Computed values

AgInSnSe4 [I-4]
functional: Boltzmann equation in r2SCAN+rVV10
wave-like tunneling fraction of the lattice thermal conductivity at 300 K from the Boltzmann transport equation with r2SCAN: 2.70 %
ratio of κL in the most conductive direction to that in the least conductive at 300 K (Boltzmann transport, r²SCAN): 1.01
lattice thermal conductivity along the least conductive direction at 300 K (BTE, r2SCAN): 2.01 W/(m K)
average phonon linewidth-to-frequency ratio at 300 K from the Boltzmann transport equation with r2SCAN: 1.83 %
average κL at 300 K (BTE, r2SCAN): 2.02 W/(m K)
experiment: AgInSnSe4 (alloy, I-42d): thermal conductivity = 0.47 W/(m K) (295 K)

SrFe2(SeO3)4 [P2/m]
functional: r2SCAN+U
remark: without scattering by spins
κph,a (300 K, r2SCAN+U BTE): 2.69 W/(m K)
b-axis κL at 300 K from the phonon BTE with r2SCAN+U: 4.44 W/(m K)
lattice thermal conductivity along the c axis at 300 K (BTE, r2SCAN+U): 2.87 W/(m K)
phonon thermal conductivity κph in the direction where it is highest, from the Boltzmann equation with r2SCAN+U at 300 K: 4.44 W/(m K)
directionally averaged isotopically pure lattice thermal conductivity κ_lat at 300 K from the Boltzmann transport equation with r²SCAN+U: 3.35 W/(m K)